Simulation summary

Q: What does MVS give for monoclinic ordered YAgSe₀.₅S₁.₅ in Cm, #8?
A: The harmonic mean of the directional hole effective masses is 0.491 m₀.

Task: estimate the HSE06 result for orthorhombic CaZn₃S₂Se₂ in Amm2, #38.
Answer: ΔE_f -1.11 eV per atom

Task: estimate the r²SCAN result for tetragonal CaCo₂B₂O in I4/mmm, #139.
Answer: V/N 10.2 Å3/atom

Q: What does GGA-PBEsol give for KLaSe2 in R-3m?
A: The calculated minimum vertical band gap is 2.510 eV.

Q: What does r²SCAN give for AlScIrPt in F-43m?
A: The ΔE_f is -1.09 eV per atom.

Task: estimate the HSE06 result for orthorhombic CsLi₂Bi in Pmmn, #59.
Answer: Debye temperature derived from elastic moduli 149.6 K

Q: What does TASK give for InTaF6 in R-3m?
A: The calculated minimum vertical band gap is 4.867 eV.

As measured, unstrained Mg2GeO4 (Fd-3m) has a volume of 10.01 Å³/atom (diffraction).
Task: estimate the r²SCAN result for spinel Mg₂GeO₄ ((001) biaxial strain, ε = -1%).
Answer: V/N 9.9 Å3/atom

Q: What does SCAN+rVV10 give for trigonal MgYIr₂Ga₂ in P3̄m1, #164 ((0001) biaxial strain, ε = +1%)?
A: The V/N is 17.3 Å3/atom.

Task: estimate the HSE06 result for 4H-Ge in P6₃/mmc, #194 (-2.4% axial strain along [112̄0] at fixed cross-section).
Answer: mean nearest-neighbour distance 2.431 Å, smallest first-neighbour distance of germanium 2.431 Å and first-shell Ge bond distance (max.) 2.466 Å

Task: estimate the GGA-PBEsol result for orthorhombic Ir₂In₂B in Immm, #71 (at a pressure of 3 GPa).
Answer: wavenumber of the lowest-lying optical phonon at the Brillouin zone centre (negative if imaginary) 77.94 cm-1

Q: What does MACE-MPA-0 (machine-learned potential) give for ZrTi3Si4 in Cm (-2% uniaxial strain along [100])?
A: The wavenumber of the lowest-lying optical phonon at the Brillouin zone centre (negative if imaginary) is 116.9 cm-1.

Q: What does r²SCAN give for orthorhombic W₃Ru in Immm, #71?
A: The wavenumber of the lowest-lying optical phonon at the Brillouin zone centre (negative if imaginary) is 99.21 cm-1.

Q: What does r2SCAN+rVV10 give for monoclinic SnSTe in C2/m, #12 ((100) biaxial strain, ε = -1.6%)?
A: The lattice parameter a is 13.54 Å, the b is 3.806 Å, the lattice constant c is 6.608 Å, the density is 5.448 g/cc, the mean nearest-neighbour distance is 2.696 Å and the smallest first-neighbour distance of tin is 2.601 Å.

Q: What does r²SCAN give for Li2GeTe3 in Imm2?
A: The wavenumber of the lowest-lying optical phonon at the Brillouin zone centre (negative if imaginary) is 27.16 cm-1.

Experiment gives unstrained Ba2ZrO4 (I4/mmm) a volume of 17.16 Å³/atom (diffraction).
Task: estimate the SevenNet-l3i5+D3(BJ) (machine-learned potential) result for K2NiF4-type Ba₂ZrO₄ ((001) biaxial strain, ε = -4.5%).
Answer: V/N 16.2 Å3/atom

Q: What does HSE12s give for hexagonal Ti₃Cu₄Ga₂ in P6̄2m, #189?
A: The calculated E_gap is 0.00 eV.

Task: estimate the r²SCAN result for trigonal AlB₃P₂As₂ in P3m1, #156 ((0001) biaxial strain, ε = +1%) (remark: without LO-TO splitting).
Answer: top zone-centre optical mode 744 cm-1

Q: What does MGGAC give for Cd2Sn2P3Sb in C2?
A: The electron effective mass is 0.11 m₀.

In experiments on YVO4 (zircon, I41/amd), the band gap is 3.8 eV (single crystal, optical absorption and reflectance).
Task: estimate the PBEsol+U result for scheelite-type YVO₄.
Answer: calculated E_gap 2.91 eV

Task: estimate the MACE-MPA-0 (machine-learned potential) result for tetragonal Mg₂GeS₄ in I4̄2m, #121.
Answer: C44 22.14 GPa, ν (Hill average) 0.333, polycrystalline longitudinal elastic wave velocity v_l 4.695 km s⁻¹, transverse acoustic velocity v_T in polycrystalline form 2.348 km s⁻¹ and Debye temperature derived from elastic moduli 269.8 K

Q: What does GGA-PBEsol give for tetragonal Ca₃LaFe₄C₄ in I4mm, #107 ((100) biaxial strain, ε = -1.5%) (remark: without LO-TO splitting)?
A: The top zone-centre optical mode is 631 cm-1.

Q: What does HSE06 give for CuAl2-type Ta₂Ni in I4/mcm, #140 (remark: without LO-TO splitting)?
A: The top zone-centre optical mode is 352 cm-1.

Task: estimate the r²SCAN result for monoclinic Ga₄AlAs₃N₂ in C2, #5 (at a pressure of 16 GPa).
Answer: V/N 15.3 Å3/atom

Q: What does WC give for tetragonal ordered Mg₀.₅Cd₀.₂₅Zn₀.₂₅O in P4̄m2, #115 (at a pressure of 8 GPa)?
A: The calculated minimum vertical band gap is 1.386 eV.

Task: estimate the PBEsol on HSE06 bands + spin-orbit coupling result for trigonal SrZn₂P₂ in P3̄m1, #164.
Answer: direction-averaged μ_e at 300 K 117.5 cm²/(V s), μ_e in the basal plane at 300 K 157.9 cm²/(V s), c-axis electron mobility at 300 K 36.83 cm²/(V s), μ_h (300 K, directional average) 174.9 cm²/(V s), hole mobility perpendicular to the c axis at 300 K 210.3 cm²/(V s) and hole mobility along the c axis at 300 K 104.0 cm²/(V s)

Task: estimate the r²SCAN result for hexagonal Zr₆HfAl in P6̄m2, #187.
Answer: V/N 22.3 Å3/atom

Q: What does LDA give for cubic Tl₃TaSe₄ in I4̄3m, #217 (in the Tl₃TaS₄ lattice)?
A: The calculated minimum vertical band gap is 1.583 eV.

Task: estimate the r²SCAN result for rhombohedral ordered MgS₀.₂Se₀.₂Te₀.₆ in R3m, #160 (+1.6% uniaxial deformation along [0001]).
Answer: V/N 30.0 Å3/atom

Task: estimate the PET-OMat-S (machine-learned potential) result for orthorhombic ScYN₂ in Pmm2, #25.
Answer: V/N 13.2 Å3/atom

Q: What does r2SCAN+rVV10 give for monoclinic Zr₂CrMn₂Fe in C2/m, #12 (remark: doubtful)?
A: The ΔE_f is -0.13 eV per atom.

In experiments on unstrained Se (chain-structured selenium, P3121), the highest zone-centre phonon is 236 cm⁻¹ (powder, Raman spectroscopy).
Task: estimate the HSE06+D3 result for trigonal Se (+1.5% axial strain along [11̄00] at fixed cross-section) (remark: without LO-TO splitting).
Answer: top zone-centre optical mode 266 cm-1